First-principles data

Calculations on C<sub>16</sub>H<sub>32</sub>In<sub>2</sub>N<sub>4</sub> (space group P-1) with r²SCAN+rVV10 yield a volume of 9.1 Å³/atom.
Calculations on Br<sub>7</sub>InTl<sub>4</sub> (space group C2/m) with r²SCAN+rVV10 yield a volume of 34.2 Å³/atom.
With DFT (r2SCAN), we obtain for Mg6CdIn (space group P-6m2) a volume of 21.8 Å³/atom.
Calculations on UCl₃·6H₂O (space group P2/c, monoclinic) with r²SCAN+rVV10 yield a volume of 11.4 Å³/atom.
Calculations on HfMnAl5 (space group P4/mmm) with DFT (r2SCAN) yield a volume of 16.6 Å³/atom.
With DFT (r2SCAN), we obtain for CTa<sub>4</sub>Te<sub>5</sub> (space group C2/m) a volume of 23.5 Å³/atom.
Calculations on CuF<sub>8</sub>Na<sub>6</sub> (space group I4/mmm) with DFT (r2SCAN) yield a volume of 12.8 Å³/atom.
With DFT (r2SCAN), we obtain for AcNpO<sub>8</sub>Pa<sub>2</sub> (space group I-4m2) a volume of 14.2 Å³/atom.
With DFT (r2SCAN), we obtain for CoLa<sub>8</sub>Pt<sub>2</sub> (space group C2/m) a volume of 32.1 Å³/atom.
Calculations on LiLuPbPt (space group F-43m) with DFT (r2SCAN) yield a volume of 18.9 Å³/atom.
With DFT (r2SCAN), we obtain for cubic Laves phase SrPd2 (space group Fd-3m) a volume of 20.2 Å³/atom. As measured, it has a volume of 19.97 Å³/atom (diffraction).
Calculations on Y2Mn4Co3C3 (space group C2/c) with DFT (r2SCAN) yield a volume of 12.5 Å³/atom.